Calculated properties

Calculations on rhombohedral PaMnRu2 [R-3m] with DFT-r2SCAN yield an E_form of -0.38 eV per atom.
Calculations on orthorhombic perovskite NaTaO3 [Pnma] with DFT-HSE06 yield a volume of 11.8 A^3/atom. Measurements on it find a volume of 12.54 Å³/atom (diffraction).
With DFT-PBEsol, we obtain for tetragonal ScZr2Cu2 [I4/mmm] a compression modulus of 107 GPa.
With DFT-r2SCAN, we obtain for the (311) surface plane of cubic LiMg2Ni [Fm-3m] (NM calculation) a surface energy per unit area of 1.08 J/m².
Calculations on the (01-12) surface of CuHf2CS2 [P3m1] (slab: large) with DFT-r2SCAN yield a r²SCAN adsorption energy of F of -1.99 eV.
Calculations on tetragonal PdZrTe [P4/nmm] with DFT-r2SCAN yield a density ρ of 8.36 g/cm³, a ΔE vs. competing phases of 187 meV/atom, a cohesive energy of the solid of 4.81 eV per atom and an electronic DOS g(EF) of 0.39 per eV per atom.
With the learned potential PET-OMATPES, at its own relaxed structure and not DFT's, we obtain for KZr8CoTe4 [I-4] a V0 (MLIP-relaxed structure) of 29.15 A^3/atom, an E_f (MLIP energies, MLIP-relaxed geometries) of -0.598 eV per atom and a ML-potential decomposition energy (negative if stable, all structures relaxed with the same potential) of 182 meV/atom.
With DFT-HSE06, we obtain for hexagonal AgB3O5 [P-62c] a calculated Eg^dir of 4.35 eV.
Calculations on orthorhombic Zr6Fe6Si2P4H [Amm2] (NM calculation) with DFT-r2SCAN yield a density ρ of 6.92 g/cm³, a cohesive energy of the solid of 5.37 eV per atom and an electronic DOS g(EF) of 0.573 per eV per atom.
With r²SCAN+rVV10, we obtain for monoclinic Li2C5O5·2H2O [C2/c] a compression modulus of 32 GPa.
Calculations on HfZrBeGe3Se [P4/nmm] with DFT-r2SCAN yield a flatness of the crystal's equilibrium form of 3.37, a percentage area of the main crystallographic form in the equilibrium habit of 61 %, a weighted surface energy γ̄ (Wulff shape) of 0.71 J/m², a formation energy E_f of 5 nm NPs of -0.588 eV per atom and a sphericity of the Wulff shape of 0.73.
With r²SCAN+rVV10, we obtain for PbZn5S6 [C2/m] a shear modulus of 30 GPa and an elastic modulus of 77 GPa.
With DFT-HSE06, we obtain for SrSnTe2 [P4/mmm] a calculated bandgap of 0.77 eV.
With DFT-r2SCAN, we obtain for SiSe2 [I-43m] a compression modulus of 18 GPa.
With DFT-HSE06, we obtain for rhombohedral MgTa2N4 [R-3] a calculated bandgap of 3.90 eV.
Calculations on rhombohedral Zr15V2W31O128 [R3] with DFT-HSE06 yield a calculated bandgap of 2.42 eV.